Computed values

r2SCAN+rVV10 run on cubic AcTlSe₂ (Fm-3m, no. 225) finished: cell volume per atom = 27.5 Å³/atom
r2SCAN run on rhombohedral AlBeB₂ (R3m, no. 160) finished: rigidity modulus = 61 GPa, Young's modulus of elasticity = 159 GPa
PBE run on γ-BeLi₂SiO₄ finished: cell volume per atom = 9.3 Å³/atom [experiment: BeLi2SiO4 (Pc): volume = 8.88 Å³/atom (diffraction)]
r2SCAN run on monoclinic CsSrN₉ (C2/c, no. 15) finished: mass density = 3.15 g/cm³, energy relative to the most stable decomposition products = 36 meV/atom, energy of cohesion = 4.36 eV/atom
r2SCAN+rVV10 run on trigonal MoTeSe (P-3m1, no. 164) finished: cell volume per atom = 23.2 Å³/atom
r2SCAN run on Ag3Hg2 (R-3m), no spin finished: ΔEf = 0.05 eV/atom
r2SCAN+U run on NaFeF4 (P21/c) finished: cell volume per atom = 12.8 Å³/atom
r2SCAN run on trigonal Pr₄K₆Te₅ (P-3m1, no. 164) (remark: 4f moments left out) finished: magnetization M = 0.00 μB per atom
HSE06 run on tetragonal AgMn₂LiAs₂ (P4/nmm, no. 129) finished: magnetization M = 0.00 μB per atom
r2SCAN run on cubic PbPd₃ (Pm-3m, no. 221) finished: cell volume per atom = 16.9 Å³/atom [experiment: volume = 16.16 Å³/atom (diffraction)]
HSE06 run on trigonal PdAg₂Cl₆ (P-31m, no. 162) finished: computed Eg^dir = 1.31 eV
isotropic Eliashberg theory in PBEsol run on orthorhombic CuPtIrZr (Pmmm, no. 47) finished: isotropic Eliashberg Tc = 0.0 K
HSE06 run on tetragonal CuLi₂KS₂ (I4mm, no. 107) finished: computed Eg^dir = 4.28 eV
PBE run on rhombohedral VLiO₃ (R3c, no. 161) finished: ΔEf = -2.30 eV/atom
HSE06 run on tetragonal AgLuOSe (P4/nmm, no. 129) finished: computed VBM–CBM gap = 1.89 eV
r2SCAN+U+rVV10 run on CsCr2Cl3F3 (P-1) finished: ΔEf = -2.29 eV/atom
r2SCAN run on tetragonal Hg₆Tl₂Te₇ (P4₂nm, no. 102) finished: cell volume per atom = 36.6 Å³/atom
r2SCAN+rVV10 run on triclinic ordered PdI₂.₅Br₀.₅ (P-1, no. 2) finished: cell volume per atom = 30.6 Å³/atom
LDA against the same mixture run on tetragonal TaPO₂N₂ (I4₁md, no. 109), compare: mixture finished: formation energy with respect to competing phases (LDA) = 12 meV/atom
r2SCAN run on hexagonal ScNaO₂ (P6₃/mmc, no. 194) finished: magnetization M = 0.00 μB per atom
r2SCAN+rVV10 run on layered antiperovskite Na₄OI₂ finished: K0 = 26 GPa [experiment: bulk modulus = 52 GPa (tetragonal)]
r2SCAN+rVV10 run on orthorhombic Nd(OH)₃·2H₂O (Pnma, no. 62) (remark: 4f moments left out) finished: magnetization M = 0.00 μB per atom
r2SCAN run on monoclinic BiLi₃N₂ (Cm, no. 8) finished: magnetization M = 0.00 μB per atom
PBE0 run on LiLu2O3(OH) (Pm) finished: computed VBM–CBM gap = 6.28 eV
r2SCAN run on Lu2OsIr3B4 (C2) finished: rigidity modulus = 36 GPa, Young's modulus of elasticity = 102 GPa
r2SCAN run on tetragonal Ir₂EuSi₂ (P4/nmm, no. 129) finished: maximum local moment m_max = 6.67 μ_B, magnetization = 0.00 T, magnitude of the spin polarisation of the Fermi-level density of states = 0.0 %, E(lowest non-FM order) − E(FM) = -10 meV per magnetic atom
HSE06 run on CsKMg2F6 (Fm-3m) finished: computed Eg^dir = 8.97 eV
PBE run on trigonal Al₄TiC₄ (P-3m1, no. 164) finished: cell volume per atom = 11.3 Å³/atom
r2SCAN+U run on orthorhombic RuFeY₂O₇ (Imma, no. 74) finished: cell volume per atom = 11.8 Å³/atom
r2SCAN+rVV10 run on monoclinic Hf₂Ba₂Se₅S (P2₁/m, no. 11) finished: magnetization M = 0.00 μB per atom
r2SCAN run on monoclinic Ac₂NiLaO₆ (P2/m, no. 10) finished: cell volume per atom = 15.8 Å³/atom
r2SCAN run on hexagonal WTi₂B₂P₂ (P6₃/mmc, no. 194), no spin finished: computed VBM–CBM gap = 0.00 eV